formula; symmetry; case; functional; remark; result; measured
Rb2VO3; C2/m, #12; -; r2SCAN+U; -; cell volume per atom 20 A^3/atom; -
NaCoSnO4; P-6, #174; spin polarization neglected; r2SCAN meta-GGA; -; cell volume per atom 10 A^3/atom; -
HoAu4; Pmm2; -; GGA-PBE; -; shear modulus 21.1 GPa; -
NaVTeO6; R3, #146; -; r2SCAN meta-GGA; -; formation energy per atom -1.7 eV/atom; -
CsGaSnTe4; C2/c, #15; -; r2SCAN+rVV10; -; net magnetic moment μ 0.0 μB/atom; -
Cd2P3I; C2/c; -; r2SCAN meta-GGA; -; "density 5.08 g/cm³; energy relative to competing phases 4 meV atom⁻¹; cohesive energy (E_coh) 2.59 eV/atom"; -
L12 zirconium trialuminide; Pm-3m, #221; -; the RPA on formation and cohesion (on PBEsol's orbitals); from hcp Zr; ΔEf^RPA -0.49 eV/atom; ZrAl3 (I4/mmm): formation enthalpy = -206 kJ/mol (at 298 K, by solution calorimetry)
ordered SrBeSb0.5As1.5; Imm2, #44; -; mTASK; -; computed Eg (mTASK) 0.12 eV; -